Calculated properties

Be₂TeSe in Cmmm was studied in r2SCAN+rVV10, where its shear modulus equals 32 GPa and its Young's modulus equals 82 GPa.

Within HSE06, potassium copper indium sulfide (KCuIn₂S₄) in R3m is found to have a calculated least direct gap of 1.54 eV and a calculated band gap with spin-orbit coupling of 1.31 eV.

TaBO₄ in I4₁/amd was studied in r2SCANh, where its formation energy equals -3.0 eV per atom.

Within vdW-DF-cx, tantalum sulfide (TaS₂) in P-62c is found to have a density of 6.86 g/cm³, an energy above competing phases of 16 meV/atom and a states at Fermi level of 0.75 per eV per atom. Measurements on TaS2 (hexagonal, P63/mmc) find a density of 6.86 g/cm³.

Within r²SCAN, copper nickel iridium telluride (CuNi₄₀IrTe₃₂) in Pm (remark: the magnetic order is undecided) is found to have a largest atomic moment of 0.54 μB, a magnetisation of 0.00 T, a size of the spin polarisation at Fermi level of 10 % and a lead of parallel spins over the best other order of -4 meV per magnetic atom.

Within r²SCAN, the Y-Ir compound YIr₃ in P6₃/mmc is found to have a calculated band gap of 0.0 eV. Experimentally, YIr3 (R-3m) has a band gap of 0 eV (a metal, no gap).

Ta6V8Ge3C10As3 in Pm (face: (1 1 1)) was studied in r²SCAN, where its share of the equilibrium shape on its main form of face equals 71 % and its flatness of the equilibrium shape equals 4.04.

Within r²SCAN, VFe2Co3Pd6 in P4/mmm is found to have a magnetic moment of 0.9 μB per atom.

LaMgSiPS₆ in R3 was studied in r²SCAN, where its shear modulus equals 10 GPa and its Young's modulus equals 25 GPa.

The hydrogen interstitial in magnesium zinc telluride (MgZn₃Te₄) in P-43m was studied in r2SCAN+rVV10, against HSE06's band edges, where its defect's donor level, below the conduction-band bottom equals 1.30 eV, its defect's acceptor level, above the valence-band top equals 1.07 eV, its defect's deepest level, from the nearer band edge equals 1.07 eV and its formation energy of interstitial H⁺ at the valence-band top equals 1.05 eV.

Within r²SCAN, iron aluminum boride (Fe₅AlB₄) in Pmmm is found to have a magnetic moment of 1.0 μB per atom.

Within r²SCAN, a (21-31)-oriented Y₃AlThGe₃O₁₄ surface in R-3m is found to have a surface energy of 1.2 J/m².

the Mn-Ni-In-Ga compound Mn₂Ni₄InGa in P4/mmm was studied in r²SCAN, where its largest atomic moment equals 3.83 μB, its magnetisation equals 1.07 T, its size of the spin polarisation at Fermi level equals 4 % and its lead of parallel spins over the best other order equals 48 meV per magnetic atom. As measured, Mn2Ni4InGa (alloy, Fm-3m) has a saturation moment per atom of 1.034 μB (6 K, SQUID magnetometry).

The (001) facet of cadmium tantalum oxide (Cd₄Ta₂O₉) in P2₁/c was studied in r²SCAN, where its surface energy equals 1.1 J/m².

Within r²SCAN, K₂NaSbO₄ in P2/c is found to have a volume of 15 Å³ per atom.

Within r2SCAN+rVV10, LiCdGaS3 in Cc is found to have a formation energy of -1.0 eV per atom.

Within r²SCAN, strontium hafnium sulfide (SrHf₁₂S₈) in P2/m is found to have a magnetic moment of 0.0 μB per atom.

Within r2SCAN+U, Sr₁₆BeCr₇W₈O₄₈ in I4/m is found to have a calculated band gap of 0.7 eV.

Within r²SCAN, orthorhombic Ca₂Sn is found to have a shear modulus of 19 GPa and a Young's modulus of 49 GPa.

sodium iron oxide (Na₇Fe₉O₁₈) in P-1 was studied in r2SCAN+U+rVV10, where its bulk modulus equals 99 GPa.

Within r2SCANh, BaCd₂₆OS₂₆ in Fm-3m is found to have a volume of 20 Å³ per atom.

the Pd-Au compound PdAu in I4₁/amd was studied in r²SCAN, where its magnetic moment equals 0.0 μB per atom.

Within r²SCAN, Ca₂TiSiO₆ in P2₁/c is found to have a volume of 10 Å³ per atom. Experimentally, Ca2TiSiO6 (Fm-3m) has a volume of 10.17 Å³/atom (diffraction).

Within r²SCAN, CsNbB2O6 in Pmn21 is found to have a density of 3.86 g/cm³, an energy above competing phases of -12 meV/atom and a cohesive energy of 6.37 eV/atom.

A vacancy on the nitrogen sublattice in Zn₂InGaAl₂Sn₂N₈ in Pc was studied in the study of a defect in DD-RSH-CAM (with r2SCAN+rVV10's lattice and size correction), where its distance of the anion vacancy's deepest level from a band edge, by DD-RSH-CAM equals 0.47 eV.

Within r²SCAN, Sr₆Ti₄IrNbV₁₂O₄₈ in P1 is found to have a volume of 14 Å³ per atom.

Ta₂Co₂GeSi in I-42d was studied in TASK, where its calculated excess of the least direct gap over the band gap in TASK equals 0.08 eV.

Within r²SCAN, CoZr₂PTe₂ in R-3m is found to have a formation energy of -1.0 eV per atom.

LiTlMgGeSe₄ in I-4 was studied in HSE06, where its calculated band gap equals 2.2 eV.

Within r²SCAN, CuPdO2 in Pmmm is found to have a density of 7.19 g/cm³, an energy above competing phases of 47 meV/atom, a cohesive energy of 4.08 eV/atom and a states at Fermi level of 0.28 per eV per atom.

MgAl₂GeN₄ in I-42m was studied in r²SCAN, where its calculated band gap equals 4.0 eV.

Within r²SCAN, the Li-Pt-Cu compound LiPt₃Cu in P3m1 is found to have a formation energy of -0.3 eV per atom.